cubic CuPd<sub>2</sub>Zn (Fm-3m) / DFT (PBEsol) (remark: without LO-TO splitting) / top zone-centre optical mode 219 cm^-1
rhombohedral Ge<sub>7</sub>STe<sub>6</sub> (R-3m) / DFT (PBEsol) (remark: without LO-TO splitting) / top zone-centre optical mode 204 cm^-1
greenockite (CdS) / optB86b-vdW (remark: without LO-TO splitting) / top zone-centre optical mode 290 cm^-1 [measured: CdS (F-43m): highest zone-centre phonon = 246 cm⁻¹ (film, 4.1 nm, 100 K, in situ resonant Raman)]
monoclinic Cu<sub>2</sub>SSe<sub>3</sub>Tl<sub>2</sub> (C2), P = 4 GPa / SevenNet-l3i5 (machine-learned potential) (remark: without LO-TO splitting) / top zone-centre optical mode 324 cm^-1
B20 NiSi / DFT (PBEsol) (remark: without LO-TO splitting) / top zone-centre optical mode 384 cm^-1 [measured: NiSi (Pnma): highest zone-centre phonon = 398 cm⁻¹ (film, Raman scattering at room temperature)]
MgHfPd2 (Fm-3m), +3% biaxial strain in the (111) plane, other dimensions held / DFT (PBEsol) (remark: without LO-TO splitting) / top zone-centre optical mode 255 cm^-1
rhombohedral BIn<sub>4</sub>P<sub>5</sub> (R3m), lattice fixed to that of Ga<sub>4</sub>BP<sub>5</sub> / PET-OMAD-S (machine-learned potential) (remark: without LO-TO splitting) / top zone-centre optical mode 822 cm^-1
cubic AuInSc (F-43m) / DFT (r2SCAN) (remark: without LO-TO splitting) / top zone-centre optical mode 195 cm^-1
Ca3GaO (Pm-3m), +1.6% biaxial strain in the (001) plane / DFT (LDA) (remark: doubtful: the k-mesh, or the interpolation on it, may be too coarse; without LO-TO splitting) / top zone-centre optical mode 371 cm^-1
Cd2HgZnS4 (R3m), +3% uniaxial strain along [1-100] / hybrid DFT (HSE06) (remark: without LO-TO splitting) / top zone-centre optical mode 320 cm^-1
cubic Au<sub>4</sub>Cs<sub>3</sub>K (Pm-3m) / DFT (r2SCAN) (remark: without LO-TO splitting) / top zone-centre optical mode 69 cm^-1
orthorhombic Al<sub>2</sub>As<sub>3</sub>Ga<sub>2</sub>P (Fmm2), under biaxial strain of -0.75% in the (001) plane / DFT (PBEsol) (remark: without LO-TO splitting) / top zone-centre optical mode 415 cm^-1
tetragonal Ge<sub>2</sub>HfO<sub>8</sub>Zr (I-4m2), under biaxial strain of +1.6% in the (100) plane / DFT (PBEsol) (remark: without LO-TO splitting) / top zone-centre optical mode 864 cm^-1
monoclinic FePTe (P2<sub>1</sub>/c), lattice fixed to that of FeAsTe / PET-OMat-S (machine-learned potential) (remark: without LO-TO splitting) / top zone-centre optical mode 379 cm^-1
trigonal Cd<sub>4</sub>Hg<sub>2</sub>S<sub>3</sub>Se<sub>3</sub> (P3m1), lattice fixed to that of Hg<sub>2</sub>Zn<sub>4</sub>S<sub>3</sub>Se<sub>3</sub> / DFT (r2SCAN) (remark: without LO-TO splitting) / top zone-centre optical mode 353 cm^-1
orthorhombic AsF<sub>3</sub> (Pna2<sub>1</sub>), P = 1.5 GPa / PET-MAD-S 1.6+D3(BJ) (machine-learned potential) (remark: without LO-TO splitting) / top zone-centre optical mode 688 cm^-1